First-principles data

We ran rev-vdW-DF2 on ordered W0.5Mo0.5S2 (P-6m2) and found that its min. optical phonon freq. at Γ (imag. as negative) is 28.63 cm⁻¹.

We ran BLYP+U on MgMnF4 (Cmmm) (+3% uniaxial strain along [010]) and found that its largest local spin magnetic moment μ_spin is 4.694 Bohr magnetons.

In the lab, unstrained PbTiO3 (P4mm) shows a Debye temperature of 337 K (polycrystal, calorimetric, specific heat). We ran PET-OMat-S (machine-learned potential) on cubic lead titanate (constrained to the BaTiO3 lattice) and found that its longitudinal sound velocity vl (polycrystalline) is 5.621 km s⁻¹, its vt (polycrystal) is 3.180 km s⁻¹ and its ΘD (elastic) is 446.4 K.

We ran PET-MAD-S 1.6 (machine-learned potential) on Ta3VO10 (Amm2) and found that its mean atomic volume is 16.3 Å³/atom.

When Ti2PdNiSi4 (Pm) (shear strain of +2.25% between the [010] and [001] directions) is calculated with PBEsol, the avg. NN distance rNN is 2.377 Å, the d_min(Si–first shell) is 2.271 Å and the maximum distance from Si to its first-shell neighbors is 3.040 Å.

We ran PBE on PdNi3 (Cmmm) ([001] axis strained uniaxially by +0.5%) and found that its mean atomic volume is 12.2 Å³/atom.

Measurements on unstrained H2PbFe2As2O10 (C2/m) find a volume of 11.50 Å³/atom (diffraction). When H2PbFe2As2O10 (C2/m) (biaxial ε∥ = -2%, (100) plane) is calculated with PBE, the mean atomic volume is 11.7 Å³/atom.

When PtPd3Ni2Si3 (Amm2) is calculated with PBEsol, the a-axis length is 3.521 Å, the b-axis length is 10.58 Å, the lattice constant c is 6.273 Å, the density ρ is 10.18 g cm⁻³, the avg. NN distance rNN is 2.358 Å and the d_min(Pt–first shell) is 2.376 Å.